Simulation summary

| Formula | Space group | System | Functional | Remark | Result | experiment |
|---|---|---|---|---|---|---|
| (112̄0)-oriented ScInS₂ surface | P6₃/mmc, #194 | 9.2 Å film | HSE06 | - | calculated min. direct gap 1.894 eV | - |
| FeNi₅B₆ | Amm2, #38 | neutral Fe-on-Ni antisite (site 2 of 3), 36-atom cell, from the pure elements | SevenNet-l3i5 (machine-learned potential) | - | defect formation enthalpy ΔHf -0.08 eV | - |
| YScIn₂N₄ | I4/mmm, #139 | neutral vacant Y site, 32-atom cell | PBEsol | doubtful: the moment doesn't fit the electron count, so bands are partly filled on this k-mesh | calculated energy gap between occupied and unoccupied states 0.000 eV | - |
| FeSi | Pm3̄m, #221 | Ga substituting for Fe, 1 in 16 | PBEsol | - | substitution energy E_sub 4.13 eV | - |
| In₃Al₂As₅ | C2/m, #12 | neutral vacant As site (site 1 of 3), 30-atom cell | r2SCAN | - | average outward relaxation of the first-neighbor shell around the defect 0.209 Å; greatest distance moved by any host atom 0.357 Å | - |
| LaAuGa₂ | Cmcm, #63 | - | vdW-DF2 | - | ΔEf -0.62 eV/atom | - |
| (1 0 0)-oriented LaSnSe surface | I4/mmm, #139 | 8.4 Å film | mBEEF | - | DOS near EF (about ±0.2 eV) 0.529 states/eV per atom | - |
| YSc₄AlN₆ | P3m1, #156 | - | r2SCAN | - | unit cell dimension a 3.185 Å; cell length c 15.56 Å | - |
| HfTaS₂Se₂ | C2/m, #12 | - | HSE06+D3(BJ) | - | calculated Eg 0.00 eV | - |
| (0 1 0)-oriented Sn₄OF₆ surface | P2₁2₁2₁, #19 | 10.7 Å film | HISS+SOC | - | calculated min. direct gap 4.750 eV | - |
| Nb₂GeO₆ | Cc, #9 | - | SevenNet-0 (machine-learned potential) | - | GH 43.39 GPa; aggregate Young's modulus Y (VRH) 111.3 GPa; polycrystalline Poisson's ratio ν (Hill average) 0.283 | - |
| (0 1 0)-oriented MgCdZnTe₃ surface | Cm, #8 | 4.5 Å film | mBEEF | doubtful: it includes the strain energy of another functional's geometry | E_surf 0.22 J m-2 | - |
| WFe₄Zn | F4̄3m, #216 | neutral vacant Zn site, 24-atom cell | HSE06 | - | DOS near EF (about ±0.4 eV) 0.460 states/eV per atom; spin polarization ratio near the Fermi energy -21.00 %; net magnetic moment of the simulation cell (spin only) 33.44 μ_B; largest local spin magnetic moment μ_spin 2.774 μ_B | - |
| (1 0 0)-oriented ThCr2Si2-type ErFe₂Ge₂ surface | - | 5.9 Å film | PBEsol+DMFT | 4f levels left out | calculated Eg 0.00 eV | bulk ErFe2Ge2 (I4/mmm): band gap 0 eV (metallic, no gap) |
| (0 1 0)-oriented BeZn₂S₃ surface | Imm2, #44 | 21.9 Å film | HSE06 | - | IP 6.64 eV | - |
| Co₄Al₃SiGe₄ | I4̄2m, #121 | - | PET-OMat-S (machine-learned potential) | - | ΔEf -0.26 eV/atom | - |